Zr4CrC2N3 (I4/mmm) was studied in r2SCAN, where its V/N equals 12.0 Å³/atom. Experiment gives unstrained FeO (Fm-3m) a volume of 10.12 Å³/atom (298 K, diffraction). FeO (Fm-3m) (+3% uniaxial strain along [111]) was studied in CHGNet 0.3.0 (machine-learned potential), where its V/N equals 10.7 Å³/atom.